We ran DFT-PBE on In3I2Br (No. 187) (remark: without LO-TO splitting) and found that its highest-frequency Γ mode without LO–TO splitting is 99 cm⁻¹.

We ran DFT (r2SCAN) on AgSn (No. 59) (remark: doubtful: it relaxed to a cell whose proportions differ from the given one's by over 8%; without LO-TO splitting) and found that its highest-frequency Γ mode without LO–TO splitting is 123 cm⁻¹.

We ran DFT-PBEsol on SnHfO4 (Cmmm) (remark: without LO-TO splitting) and found that its highest-frequency Γ mode without LO–TO splitting is 762 cm⁻¹.

When a two-dimensional (2D) nanosheet of carbon (uniaxial strain εyy = +4.8%, y in-plane and ⊥ shortest lattice vector) is calculated with PET-OMAD-S (machine-learned potential) (remark: without LO-TO splitting), the highest-frequency Γ mode without LO–TO splitting is 1497 cm⁻¹.

When CrFeB4 (P-6m2) is calculated with PET-OMat-S (machine-learned potential) (remark: without LO-TO splitting), the highest-frequency Γ mode without LO–TO splitting is 761 cm⁻¹.

When a sheet of InGaS2 is calculated with DFT (r2SCAN) (remark: without LO-TO splitting), the highest-frequency Γ mode without LO–TO splitting is 329 cm⁻¹.

When SrPbZr2O6 (I-42m) (+1.5% biaxial strain in the (001) plane) is calculated with DFT-PBEsol (remark: without LO-TO splitting), the highest-frequency Γ mode without LO–TO splitting is 783 cm⁻¹.

We ran MACE-MPA-0 (machine-learned potential) on ordered HfGe0.5Si0.5O4 (No. 82) (remark: without LO-TO splitting) and found that its highest-frequency Γ mode without LO–TO splitting is 805 cm⁻¹.

When ordered Sr0.5Ca0.5SnO3 (No. 123) is calculated with rigid-ion Morse (force field) (remark: without LO-TO splitting), the highest-frequency Γ mode without LO–TO splitting is 836 cm⁻¹.

We ran DFT-PBE on KLaCr2O6 (No. 123) (pressurized to 8 GPa) (remark: without LO-TO splitting) and found that its highest-frequency Γ mode without LO–TO splitting is 600 cm⁻¹.

We ran DFT (LDA) on GaAl4P5 (Imm2) (remark: without LO-TO splitting) and found that its highest-frequency Γ mode without LO–TO splitting is 452 cm⁻¹.

Experimentally, unstrained HgSe (F-43m) has a highest zone-centre phonon of 133 cm⁻¹ (90 K, Raman scattering). We ran DFT-PBE on wurtzite HgSe (P63mc) (on the lattice of CdSe) (remark: without LO-TO splitting) and found that its highest-frequency Γ mode without LO–TO splitting is 174 cm⁻¹.

We ran PET-OMat-S (machine-learned potential) on hcp Ni (P63/mmc) (+3% biaxial strain in the (0001) plane) (remark: without LO-TO splitting) and found that its highest-frequency Γ mode without LO–TO splitting is 291 cm⁻¹.

Measurements on InAs (P63mc) find a highest zone-centre phonon of 217.2 cm⁻¹ (nanostructure, 78 K, Raman scattering). When wurtzite indium(III) arsenide (No. 186) is calculated with DFT (r2SCAN) (remark: without LO-TO splitting), the highest-frequency Γ mode without LO–TO splitting is 212 cm⁻¹.

When MgCdSSe (P3m1) (+2.4% biaxial strain in the (10-10) plane, other dimensions held) is calculated with DFT-PBE (remark: without LO-TO splitting), the highest-frequency Γ mode without LO–TO splitting is 269 cm⁻¹.

Measurements on unstrained MoP (P-6m2) find a highest zone-centre phonon of 409 cm⁻¹ (single crystal, Raman at room temperature). We ran PET-OMAD-S (machine-learned potential) on molybdenum phosphide (No. 187) (biaxial ε∥ = -1%, (10-10) plane) (remark: without LO-TO splitting) and found that its highest-frequency Γ mode without LO–TO splitting is 410 cm⁻¹.